DFT results

compound; symmetry; system; functional; calculated band gap [eV]; lab value
dirubidium trisulfide; Cmc21, No. 36; on the lattice of Cs2S3; HSE06@PBE; 2.4; -
ordered Mg0.5Zn0.5O; P3m1, No. 156; at 1.5 GPa; HSE06@PBE; 3.6; Mg0.5Zn0.5O (alloy, P63mc): band gap 4.5 eV (film)